First-principles data

crystal & symmetry & case & observed & functional & remark & result \\
\hline
Ta2O5 & Pmm2 & +0.75% shear deformation between [001] and [100] & - & PET-OMat-S (machine-learned potential) & - & strain-induced change in total energy 0.149 meV/atom; shear stress σs 0.521 GPa \\
ZrTa3Si4 & Pmm2 & at 6 GPa & - & PBEsol & - & maximum first-shell bond length around tantalum 2.984 Å; ΔV/V -4.728 % \\
PbNiRhMn & F-43m & - & - & PBEsol & - & magnetic moment per atom 1.07 μ_B/atom \\
SnSi2Ge3 & I-4m2 & +1% isotropic strain within the (001) plane & - & LDA & - & strain-induced change in total energy 1.899 meV/atom; mean biaxial stress (tension positive) 1.326 GPa \\
PbSiC2 & P63mc & - & - & HSE06@PBE & - & calculated smallest valence-to-conduction band gap at the same k-point 1.501 eV \\
PtCs2C2 & P-3m1 & - & volume 28.71 Å³/atom (diffraction) & r2SCAN+rVV10 & - & mean atomic volume 28.6 Å^3/atom \\
PbBr2 & Cmce & +1% isotropic strain within the (001) plane & unstrained PbBr2 (Pnma): optical gap 3.97 eV (8 K, polarized reflectance) & rSCAN & - & calculated Eg 2.81 eV \\
TiAl2SrO6 & R32 & at p = 3 GPa & - & GLLB-SC & doubtful & electron effective mass m* 3.29 m_0 \\
alpha-Sn & - & (001) biaxial strain, ε∥ = +1.5%, ε⊥ = 0 & unstrained Sn (α (gray tin), Fd-3m): band gap 0.0 eV (zero-gap) & PBEsol+SOC & - & calculated Eg 0.00 eV \\
VNb2N3 & Cm & uniaxial strain ∥ [001]: +2% & - & PBE & - & maximum first-shell bond length around vanadium 2.212 Å; average transverse strain -0.448 % \\
HfSiO4 & C2 & - & - & PBE & - & electron effective mass m* 0.66 m_0 \\
SnTi2O6 & C2 & +1% isotropic strain within the (001) plane & - & PBEsol & doubtful & hole effective mass mh* harmonically averaged over directions 4.588 m_0 \\